Computed values

## LaCuS2 (P3m1)
MACE-MPA-0 (machine-learned potential) results
atomic volume: 23 Å³ per atom
lab value: LaCuS2 (P21/c): volume 20.70 Å³/atom (diffraction)

## Ti₄Rh₃Au₅ (C2/m)
DFT-HSE06 results
atomic volume: 16 Å³ per atom

## bct Si (I4/mmm)
DFT-r2SCAN results
atomic volume: 21 Å³ per atom
lab value: Si (Fd-3m): volume 20.02 Å³/atom (diffraction)

## Au₃N (Pm-3m)
DFT-r2SCAN results
atomic volume: 20 Å³ per atom

## Zr2TaNbO8F2 (P2), +2.25% biaxial strain in the (001) plane
PET-OMAD-S (machine-learned potential) results
atomic volume: 14 Å³ per atom

## Sc₃CoAl₃Ge₂ (P-62m), +0.5% equibiaxial strain in (10-10)
DFT-HSE06 results
atomic volume: 17 Å³ per atom

## AgCuSb (F-43m)
DFT-PBEsol results
atomic volume: 19 Å³ per atom

## CaO₂ (Immm)
DFT-r2SCAN results
atomic volume: 13 Å³ per atom

## LiScPb₂O₆ (R3), uniaxial strain ε = -0.8% along [11-20]
DFT-r2SCAN results
atomic volume: 13 Å³ per atom

## Sr5Te2S2Se (C2/m)
DFT-r2SCAN results
atomic volume: 32 Å³ per atom

## ZnGa₂GeN₄ (I-42m)
DFT-r2SCAN results
atomic volume: 11 Å³ per atom

## ordered PdAl₀.₅In₁.₅ (Pn-3m)
DFT-r2SCAN results
atomic volume: 21 Å³ per atom

## Mg₂GeO₄ (Fd-3m), uniaxial strain ε = +1.2% along [001]
PET-OMAD-S (machine-learned potential) results
atomic volume: 10 Å³ per atom
lab value: unstrained Mg2GeO4 (Fd-3m): volume 10.01 Å³/atom (diffraction)

## LiBaAs (P-6m2)
PET-MAD-S 1.6 (machine-learned potential) results
atomic volume: 27 Å³ per atom

## KYSTe (R3m)
DFT-HSE06 results
atomic volume: 30 Å³ per atom

## ZnHgTi₂O₆ (R3)
DFT (LDA) results
atomic volume: 11 Å³ per atom

## defect chalcopyrite MnGa₂S₄, -1.5% equibiaxial strain in (001)
r²SCAN+rVV10 results
atomic volume: 21 Å³ per atom
lab value: unstrained MnGa2S4 (C2/c): volume 20.77 Å³/atom (diffraction)

## SrSb (Immm)
DFT-r2SCAN results
atomic volume: 40 Å³ per atom

## TiNiCuAl (F-43m)
DFT-PBEsol results
atomic volume: 13 Å³ per atom

## GeSi₂ (C2/m)
PET-OMat-S (machine-learned potential) results
atomic volume: 21 Å³ per atom

## CdZnSSe (P-6m2)
DFT-PBEsol results
atomic volume: 19 Å³ per atom

## Mg₇Se₂Te₅ (R3m)
PBEsol0+SOC results
atomic volume: 31 Å³ per atom

## SrYAl₂Ga₂ (Imm2)
DFT (LDA) results
atomic volume: 20 Å³ per atom

## TiSnS₃Se (Pm), 8 GPa
rVV10 results
atomic volume: 20 Å³ per atom

## Ti₅HfCN₅ (P3m1)
SevenNet-0 (machine-learned potential) results
atomic volume: 10 Å³ per atom

## Rh₂Sn₃Pb (Fmm2), 12 GPa
DFT-r2SCAN results
atomic volume: 19 Å³ per atom

## Ta₂O₅ (Pmmn), uniaxial strain ε = -1.5% along [010]
GAM results
atomic volume: 14 Å³ per atom
lab value: unstrained Ta2O5 (Pmmm): volume 12.73 Å³/atom (diffraction)

## VSnS₂Se₂ (Pm), 6 GPa
r²SCAN+D3(BJ) results
atomic volume: 19 Å³ per atom

## L12 AuCu3 (Pm-3m)
MACE-MPA-0 (machine-learned potential) results
atomic volume: 14 Å³ per atom
lab value: volume 13.08 Å³/atom (diffraction)

## Ga₄Al₃Sb₇ (R3m)
DFT-r2SCAN results
atomic volume: 29 Å³ per atom

## HgScOSe (C2/m)
WC results
atomic volume: 18 Å³ per atom

## La₂O₂Se (P-3m1)
DFT-r2SCAN results
atomic volume: 21 Å³ per atom
lab value: volume 20.44 Å³/atom (diffraction)